Calculated properties

formula	space group	case	observed	functional	volume [Å³ per atom]
Hf2ZrTiO8 (hafnium zirconium titanium oxide)	Pmm2, no. 25	+2% equibiaxial strain in (001)	-	MACE-MPA-0 (machine-learned potential)	20.5
bct Sn	I4/mmm, no. 139	-	volume = 29.51 Å³/atom (diffraction)	GGA-PBEsol	26.4
MgZnO2	R3m	-	-	MACE-MPA-0 (machine-learned potential)	12.3
TiWO5 (titanium tungsten oxide)	Amm2, no. 38	-	-	PET-OMAD-S (machine-learned potential)	12.9
Hf5VC4 (hafnium vanadium carbide)	P-3m1, no. 164	-	-	MACE-MPA-0 (machine-learned potential)	14.5
CSi5	P-6m2, no. 187	-	-	Tersoff (force field)	16.3
Zn2CdPAs	P4mm, no. 99	-	-	PET-OMat-S (machine-learned potential)	21.7
B2 AlPt	Pm-3m, no. 221	-	-	GGA-PBE	14.7